Computed values

[SevenNet-l3i5 (machine-learned potential)] TiVO4 (Cmmm): cell volume per atom = 10.5 Å^3/atom
[SevenNet-l3i5+D3(BJ) (machine-learned potential)] MgZnSn2O6 (Pmc21): softest optical mode frequency at q = 0 (negative if unstable) = -96.33 cm^-1
[GGA-PBE] orthorhombic zinc gallium telluride (ZnGa2Te4) (#39): cell volume per atom = 31.5 Å^3/atom
[PW91] cubic LiNa3Br4 (#215): average electron effective mass = 0.41 m₀
[PET-OMat-S (machine-learned potential)] trigonal In6N5P (#156): cell volume per atom = 17.5 Å^3/atom
[GGA-PBEsol] orthorhombic NiPdPtCo (#47): calculated density = 13.63 g/cm3, ⟨dNN⟩ = 2.599 angstrom, a = 3.591 angstrom, cell length b = 3.757 angstrom, cell parameter along the c axis = 3.785 angstrom, mean Co-site bond distance (CN = 12) = 2.625 angstrom
[r²SCAN] monoclinic ZnMg2O3 (#12), 50% unlike-species pairs, C2/m ordering: formation enthalpy = -2.55 eV per atom
[PET-MAD-S 1.6 (machine-learned potential)] monoclinic AlBN2 (#8), biaxially strained by +1.6% in the (100) plane: cell volume per atom = 9.1 Å^3/atom
[MACE-MPA-0 (machine-learned potential)] trigonal InCuAgCo3 (#156): cell volume per atom = 13.9 Å^3/atom
[PET-OMat-S (machine-learned potential)] tetragonal dimolybdenum phosphide (Mo2P) (#141): cell volume per atom = 15.7 Å^3/atom
[GW (G0W0 from PBE)] Li2RhInO4 (P-3m1): theoretical band-gap energy = 1.19 eV
[GGA-PBEsol] tetragonal Ge3ZrPtS7 (#107) (remark: doubtful: the average over energy may be far from the value at the Fermi level itself, and can even change the other way): density of states within about 0.4 eV of the Fermi energy = 0.275 states/eV per atom
[GGA-PBE] cubic Ru2BaSrO6 (#225): a = 8.012 angstrom, calculated density = 6.756 g/cm3, ⟨dNN⟩ = 2.169 angstrom, d_min(Ru–first shell) = 2.003 angstrom, maximum distance from Ru to its first-shell neighbors = 2.003 angstrom
[MACE-MPA-0+D3(BJ) (machine-learned potential)] orthorhombic SnZnCdO4 (#51): softest optical mode frequency at q = 0 (negative if unstable) = 46.55 cm^-1
[r2SCAN+rVV10] 1T-HfSe2 (P-3m1): theoretical band-gap energy = 0.81 eV; vs experiment: band gap 1.13 eV (CdI2 type, indirect, optical absorption)
[PET-OMat-S (machine-learned potential)] cubic LiZn (#221): cell volume per atom = 14.7 Å^3/atom; vs experiment: LiZn (Fd-3m): volume 15.14 Å³/atom (diffraction)
[LDA] MgBi2HfO6 (R3): formation enthalpy = -2.56 eV per atom
[PBEsol+SOC] tetragonal CdSnS2 (#123), uniaxially strained by +2% along [100]: theoretical band-gap energy = 0.00 eV
[GGA-PBE] LaTaN2O (Fmmm), +1% uniaxial strain along [010] (remark: doubtful): harmonic mean of the directional hole effective masses = 2.409 m₀
[GGA-PBEsol] orthorhombic Cu2CsBr3 (#63), uniaxially strained by +0.5% along [010]: average electron effective mass = 0.31 m₀
[rSCAN] trigonal MoTiCN (#156): density of states within about 0.2 eV of the Fermi energy = 0.344 states/eV per atom
[PBE+D3] tetragonal Al2Ga (#139): cell volume per atom = 16.5 Å^3/atom
[r²SCAN] β-disodium disulfide (#194) (remark: doubtful: it includes the strain energy of another functional's geometry): ΔE relative to P-62m = -2.82 meV/atom
[GGA-PBE] orthorhombic Nb2MoHfN4 (#25), constrained to the HfZrNb2N4 lattice: theoretical band-gap energy = 0.00 eV